Calculated properties

WMo8 (I4/mmm) by PBEsol => volume 15.4 Å^3/atom
ordered SnS1.5Se0.5 (P3m1), biaxially strained by +2% in the (0001) plane by rev-vdW-DF2 => volume 24.4 Å^3/atom
WAlO4 (Cmmm) by PBEsol => volume 10.0 Å^3/atom; vs expt.: WAlO4 (C2/m): volume = 9.78 Å³/atom (diffraction)
Fe2Co2Al7 (C2/m) by EAM (force field) => volume 15.1 Å^3/atom
CoPt2Ge4 (C2/m) by r2SCAN => volume 16.0 Å^3/atom
Fe3N2 (I4/mmm), spin-unpolarized by PBEsol => volume 8.6 Å^3/atom
Ga3Se2S (Immm) by PET-MAD-S 1.6 (machine-learned potential) => volume 19.5 Å^3/atom
Pd3In2 (P-3m1) by PBEsol => volume 18.5 Å^3/atom